According to DFT-PBEsol, chalcopyrite MgGeP₂ has a volume of 22.0 Å³/atom.

At the DFT-HSE06 level, ZnSb2O6 in C2/m shows a computed bandgap of 2.46 eV. Experiment gives ZnSb2O6 (P42/mnm) an optical gap of 3.38 eV (the weak onset of a forbidden direct transition, at an unstated temperature, from a Tauc plot, on a single crystal).

According to DFT (LDA), PbSn₄Si₃ in No. 38 (remark: doubtful: it includes the strain energy of another functional's geometry) has a formation energy from the elements of 0.20 eV atom⁻¹.

According to PET-OMat-S (machine-learned potential), In2SnGeTe4 in P2/m has a formation energy from the elements of -0.25 eV atom⁻¹.

At the DFT-HSE06 level, Ca₅BaO₆ in No. 12 (at the lattice parameters of BaSr₅O₆) shows an electron effective mass m* of 0.36 m0.

At the PBE0-1/3 level, Ca2BiInS5 in Cmc21 (at 6 GPa) shows a computed lowest direct bandgap of 3.876 eV.

At the rVV10 level, CH₃F₂NOS in No. 2 (-2% biaxial strain parallel to (100)) shows a volume of 10.9 Å³/atom.

According to DFT-PBEsol, AlLaB₂O₆ in No. 148 has a volume of 10.5 Å³/atom.

At the DFT-r2SCAN level, Ga₃InPSb₃ in No. 38 shows a median ħω of optical transitions of 3.434 eV.

According to optPBE-vdW, Ba₄SnGeBi₄ in No. 8 (+2.4% biaxial strain parallel to (010)) has a volume of 40.3 Å³/atom.

According to DFT-HSE06, BaLuP2O8 in P-3m1 has a DOS within ~0.4 eV of E_F of 0.638 states/eV per atom.

According to DFT-r2SCAN, Hf3RhFe2Al3 in P-62m has a formation energy from the elements of -0.45 eV atom⁻¹.

According to GW (G0W0@PBE), TaNa₃F₈ in No. 15 has a computed lowest direct bandgap of 9.082 eV.

According to DFT (LDA), ordered Ba₀.₅Sr₀.₅Te in No. 123 has a formation energy from the elements of -1.75 eV atom⁻¹.

At the r2SCAN+D3(BJ) level, gray As in No. 166 (-2.4% biaxial strain parallel to (0001)) shows a strain energy per atom of 8.312 meV atom⁻¹ and an average in-plane stress (tensile positive) of -2.047 GPa.

According to DFT-r2SCAN, IrSi in No. 59 has a crystal density of 13.43 g/cm^3, a mean NN distance of 2.430 angstrom, a lattice parameter a of 2.863 angstrom, a b-axis lattice constant of 3.672 angstrom, a cell length c of 5.183 angstrom and an avg. NN distance at the Ir site (10 neighbors) of 2.683 angstrom. As measured, IrSi (Pnma) has a density of 13.1 g/cm³.